DFT results

## Pb7Se6Te in C2/m
DFT (r2SCAN) results
average volume per atom: 30 Å³ per atom

## Ta7Rh6 in R-3m
DFT-PBEsol results
average volume per atom: 16 Å³ per atom

## TiAl2 in I41/amd, at 5 GPa
DFT-PBEsol results
average volume per atom: 15 Å³ per atom
observed: TiAl2 (Cmmm) at ambient pressure: volume 16.09 Å³/atom (diffraction)

## Ba3SiAlSn2 in Imm2
HISS+SOC results
average volume per atom: 34 Å³ per atom

## Mn14CrCo in P4/mmm, at 12 GPa
MEAM (force field) results
average volume per atom: 12 Å³ per atom

## SrTaO3 in I4/mcm
DFT-PBEsol results
average volume per atom: 13 Å³ per atom

## NbVI6 in P-31m, +0.75% uniaxial strain along [11-20]
r2SCAN+D3(BJ) results
average volume per atom: 36 Å³ per atom

## UOsGa5 in P4/mmm
DFT (r2SCAN) results
average volume per atom: 18 Å³ per atom